Simulation summary

In experiments on InAs (F-43m), the band gap is 0.35 eV (cubic, 293 K). When zinc-blende InAs (space group F-43m) is calculated with hybrid DFT (HSE06), the theoretical smallest direct gap is 0.400 eV. When Cd2Sn2S3Se (space group P1) (at the lattice parameters of Pb2Sn2S3Se) is calculated with DFT (LDA), the theoretical smallest direct gap is 0.683 eV. When a sheet of Ga2SeS is calculated with PBE+D3(BJ), the theoretical smallest direct gap is 2.285 eV. When NiO2 (space group Fd-3m) is calculated with PBE+D3(BJ), the theoretical smallest direct gap is 1.234 eV. When HfZrGe2O8 (space group Pmm2) (external pressure of 4 GPa) is calculated with PBE+D3(BJ), the theoretical smallest direct gap is 1.209 eV. When a sheet of Al2SeS is calculated with HSE06@PBE, the theoretical smallest direct gap is 3.493 eV. We ran RPBE on InScN2 (space group P3m1) and found that its theoretical smallest direct gap is 1.337 eV. We ran HSE06@PBE on Hf3ZrO8 (space group Amm2) and found that its theoretical smallest direct gap is 6.509 eV. We ran DFT (LDA) on Ga8Se5S3 (space group P3m1) and found that its theoretical smallest direct gap is 0.939 eV. As measured, SiO2 (P42/mnm) at ambient pressure has an optical gap of 8.75 eV (single crystal, 290 K, optical absorption threshold). When beta-quartz SiO2 (external pressure of 4 GPa) is calculated with DFT-PBEsol, the theoretical smallest direct gap is 5.906 eV. When Zn2SSe (space group Cm) (under biaxial strain of -1% in the (100) plane) is calculated with DFT (LDA), the theoretical smallest direct gap is 1.487 eV. When CsRbI8 (space group Pc) (under biaxial strain of +2% in the (001) plane) is calculated with revPBE+D3(BJ), the theoretical smallest direct gap is 1.744 eV. We ran DFT-PBEsol on Li6TeO6 (space group R-3) (under biaxial strain of +2.4% in the (0001) plane) and found that its theoretical smallest direct gap is 3.280 eV. We ran r2SCAN+rVV10 on Ge8SSe7 (space group Pm) (+2.4% biaxial strain in the (001) plane, other dimensions held) and found that its theoretical smallest direct gap is 1.290 eV. We ran DFT (LDA) on GeSi7 (space group R3m) (under biaxial strain of +2% in the (0001) plane) and found that its theoretical smallest direct gap is 0.747 eV. We ran GW (G₀W₀@PBE) on NaLiBr2 (space group P4/mmm) (at the lattice parameters of NaLiCl2) and found that its theoretical smallest direct gap is 7.633 eV.